Simulation summary

Compound	Space group	Case	lab value	Method	Calculated band gap [eV]
YSi2	P6/mmm	+2% uniaxial strain along [0001], other dimensions held	unstrained YSi2 (phase not stated): band gap = 0 eV (metallic, no gap)	LDA+SOC	0.00
Hf2SSe3	Fmm2	-	Hf2SSe3 (alloy, P-3m1): band gap = 1.35 eV (300 K, optical absorption edge)	rVV10	0.00
monoclinic ordered Mg₀.₂₅Cd₀.₂₅Zn₀.₅Te₀.₂₅Se₀.₇₅	Pm, No. 6	-	-	r²SCAN50	3.75
monoclinic Au₂HgSiS₃Se	Cm, No. 8	-	-	evGW0@r²SCAN	1.39
monoclinic Y₃AsS	P2₁/m, No. 11	in the Sc₃AsS lattice	-	r2SCAN	0.00
tetragonal MnFe₅Ga₂	I4/mmm, No. 139	-	-	PBEsol+SOC	0.00
ZnLa2MnO6	R-3	-	-	HSE06	3.35
Ir2Ga5	C2/c	-3% uniaxial strain along [010]	-	OFR2	0.00